[PBE0@PBE] AlHfN2F(11-20) surface in #187, 11.6 Å film: theoretical band-gap energy = 2.45 eV
[LDA (VWN)] Na3Ba3BiP2 in #174: theoretical band-gap energy = 0.43 eV
[PBEsol+U] delafossite PdCoO2 in R-3m, (11-20) surface, 8.6 Å film: theoretical band-gap energy = 0.00 eV; vs measured: bulk PdCoO2 (delafossite, R-3m): band gap 0 eV (metallic, no gap)
[AM05] CoCu in C2/m: theoretical band-gap energy = 0.00 eV
[HSE06@PBE] MgZnO2 in #166: theoretical band-gap energy = 4.47 eV; vs measured: MgZnO2 (alloy, P63mc): band gap 4.5 eV (film)
[BLYP] BaCdPF in #129: theoretical band-gap energy = 1.16 eV
[GGA-PBEsol] Cd2Sn3O8 in #12: theoretical band-gap energy = 1.21 eV
[GGA-PBE] rock-salt InN in Fm-3m (remark: doubtful: so small a gap may close between the k-points): theoretical band-gap energy = 0.04 eV; vs measured: InN (P63mc): band gap 0.68 eV (300 K, direct)
[HSE06@PBE] BiSeCl in Pnma: theoretical band-gap energy = 2.21 eV
[GGA-PBE] Ag, (0001) film, about 7 Å thick, with Cu for the outermost Ag: theoretical band-gap energy = 0.00 eV
[r²SCAN] Hf3ZrSn4Te16, sheet: theoretical band-gap energy = 0.00 eV
[GGA-PBE] AlScO3 in #12: theoretical band-gap energy = 4.03 eV